formula  symmetry  case  method  remark  result  expt.
tetragonal MgO<sub>4</sub>Y<sub>2</sub>  I4/mmm  -  MACE-MPA-0 (machine-learned potential)  -  atomic volume 12.3 A^3/atom  -
wolframite nickel tungstate  -  -1% biaxial strain in the (100) plane  GGA-PBEsol  -  maximum local spin moment 1.502 μB; strain energy 2.015 meV per atom; ⟨σ<sub>∥</sub>⟩ (tension positive) -2.867 GPa  unstrained NiWO4 (P2/c): ordered moment 2.25 μB (single crystal, for Ni, single-crystal neutron diffraction)
hexagonal FeSi (iron monosilicide)  P6/mmm  -  revPBE  -  magnetic moment per atom 0.59 μB per atom  FeSi (phase not stated): saturation moment per atom 0.1 μB (5 K, disordered alloy, per Fe atom, magnetisation measurements)
orthorhombic CsLaSi<sub>4</sub>  Pmmm  -  PET-MAD-S 1.6 (machine-learned potential)  -  atomic volume 28.7 A^3/atom  -
orthorhombic ordered Cd<sub>0.25</sub>Zn<sub>0.75</sub>O  Amm2  -  WC  -  electron band mass 0.11 m0  -
monoclinic BrGaMnSe<sub>2</sub>  P2/m  -  MS2  not the ground state  atomic volume 24.8 A^3/atom  -
trigonal Hg<sub>3</sub>SeTe<sub>2</sub>  P-3m1  -  MACE-MPA-0 (machine-learned potential)  -  atomic volume 27.9 A^3/atom  -
WSe<sub>2</sub> (tungsten diselenide)  -  free-standing 2D crystal  GGA-PBE  -  computed minimum direct energy gap 1.550 eV  -